Computed values

Co2PdSe4 (P-1), P-1 order / HSE06 / calculated band gap 0.0 eV
AgInSe2 (P42/m), -1% uniaxial strain along [100] / LAK / calculated band gap 2.6 eV [measured: unstrained AgInSe2 (chalcopyrite, I-42d): band gap = 1.24 eV]
ZnInGaSnN4 (Amm2), Cm-type order, 50% pairs of dissimilar atoms / r2SCAN / calculated band gap 0.0 eV
YAu3Si2 (P6/mmm) / HSE06 / calculated band gap 0.0 eV
GeSi2O6 (C222) / r2SCAN / calculated band gap 5.4 eV
HfNi3 (Pmmn), using the NbNi3 cell parameters / r2SCAN+rVV10 / calculated band gap 0.0 eV
beta-O (R-3m), -1% biaxial strain in the (0001) plane / HSE06+D3 / calculated band gap 4.2 eV
CTe2 (Pbcn), (001) plane strained biaxially by -2.4% / rVV10 / calculated band gap 0.3 eV
wolframite-type MgWO4 (P2/c), [010] axis strained uniaxially by -0.5% / HSE06 / calculated band gap 4.9 eV [measured: unstrained MgWO4 (wolframite, P2/c): band gap = 4.06 eV (direct, optical absorption)]
MgTl2HfTe4 (I-42m) / HSE06 / calculated band gap 1.6 eV
In4B2N4AsP (Cm) / PBEsol / calculated band gap 0.0 eV
Zr3Co2Cu3 (P-62m), [0001] axis strained uniaxially by -2.25% / PBEsol+DMFT / calculated band gap 0.0 eV
Y2ZnSnO6 (C2/m) / DD-RSH-CAM / calculated band gap 5.5 eV
NaYSn2O6 (P4/mmm), using the NaLaSn2O6 cell parameters / HSEsol / calculated band gap 2.9 eV
Sr3Y2MoO9 (P-3m1) / HSE06 / calculated band gap 3.2 eV
ScTi3P2 (I4mm) / optB88-vdW / calculated band gap 0.0 eV
La4O3 (I4/mmm), (001) plane strained biaxially by -0.5% / TPSS / calculated band gap 0.0 eV
Tl6WO12 (R-3) / HSE06 / calculated band gap 1.4 eV
Hg3SeTe2 (I-4m2), [100], [001] shear strain component = +2.4% / MS2 / calculated band gap 0.0 eV
Ag2Sc2Te3Se (Pc), using the Ag2In2Te3Se cell parameters / r2SCAN0 / calculated band gap 3.3 eV
LiYbO2 (I41/amd) / HSE06 (remark: 4f levels left out) / calculated band gap 6.3 eV
ordered Mg0.5Hg0.5S (Cm), (001) plane strained biaxially by -2% / r2SCANh / calculated band gap 2.1 eV
LaAgO (P4/nmm) / HSE06 / calculated band gap 0.0 eV
Co3IrN (Pm-3m) / HSE12 / calculated band gap 0.0 eV
SiCl4 (I-43m), at 1.5 GPa / QSGW / calculated band gap 9.6 eV
SiSb4S7 (P-3m1) / HSE06 / calculated band gap 0.7 eV
AuCu2Li (I-4m2), ε_biax = +2.4% in the (110) plane, all other strains zero / LDA / calculated band gap 0.0 eV
AgAl3As2Se2 (P-4m2) / WC / calculated band gap 1.0 eV
β-TeO2 (Pbca), (001) plane strained biaxially by -3% / RS-DDH / calculated band gap 3.7 eV [measured: unstrained TeO2 (Pbca): optical gap = 3.7 eV (optical absorption)]
PtCo8 (I4/mmm) / HSE06 / calculated band gap 0.0 eV
BaCa3Rh6Cu2 (R3m), under uniaxial strain of -3.6% in the [0001] direction, other dimensions fixed / HSE12s / calculated band gap 0.0 eV
C9H7As3 (P-1), at 2 GPa / rVV10 / calculated band gap 0.5 eV